Within GFN1-xTB (tight binding), zinc-blende SiGe in F-43m (+0.5% uniaxial strain along [110]) is found to have a volume of 23.2 Å3/atom.
Within HSE06, Ni5GeGa in P4/mmm (remark: without LO-TO splitting) is found to have a top zone-centre optical mode of 295 cm⁻¹.
Within PBEsol, FeNaSe₂ in I4̄m2 (remark: not the ground state) is found to have a total magnetic moment per atom of 0.40 Bohr magnetons per atom.
Within r2SCAN, wurtzite-derived Mg₂SbN₃ in Cmc2₁ (remark: doubtful: two programs disagree under PBEsol) is found to have a ΔHf of -0.53 eV/atom.
Within MACE-MPA-0 (machine-learned potential), hexagonal iron germanide (ε_biax = -3% in the (101̄0) plane) is found to have an E_strained − E_unstrained of 24.11 meV/atom and a mean in-plane stress (negative in compression) of -9.652 GPa.
Bi₄Sb₂S₃ in P3̄m1 (ε_biax = +2.25% in the (0001) plane) was studied in rVV10, where its E_strained − E_unstrained equals 7.781 meV/atom and its mean in-plane stress (negative in compression) equals 1.819 GPa.
TiPd4 in I4/m was studied in PBEsol, where its ΔHf equals -0.49 eV/atom.
Within PBEsol, ordered HfSi₀.₇₅Ge₀.₂₅ in Pm is found to have a bulk modulus K of 155 GPa.
Within LDA, GaCuYMg in F4̄3m is found to have a density of states within about 0.2 eV of the Fermi energy of 0.339 states/eV per atom and a Fermi velocity averaged over the Fermi surface of 7.398 10⁵ m/s.
germanium(IV) nitride in P31c (ε_biax = +3.6% in the (112̄0) plane) was studied in PBEsol, where its lowest Γ-point phonon frequency excluding acoustic modes (imaginary reported as negative) equals 115.6 cm⁻¹, its ⟨ε∞⟩ equals 5.508 and its n_avg (long-wavelength limit, mean over directions) equals 2.347. Experimentally, unstrained Ge3N4 (Fd-3m) has a refractive index of 2.4 (Brillouin scattering combined with laser ultrasonics).
Mg2Zn5Te7 in R3m was studied in r2SCAN, where its lowest Γ-point phonon frequency excluding acoustic modes (imaginary reported as negative) equals 20.90 cm⁻¹, its average lattice thermal conductivity at 300 K equals 9.554 W/mK, its lattice thermal conductivity perpendicular to the c axis at 300 K equals 10.47 W/mK and its directionally averaged lattice thermal conductivity at 300 K without isotope scattering equals 9.888 W/mK.
Ba₂SH₂ in P3̄m1 was studied in PBEsol, where its ΔHf equals -1.17 eV/atom.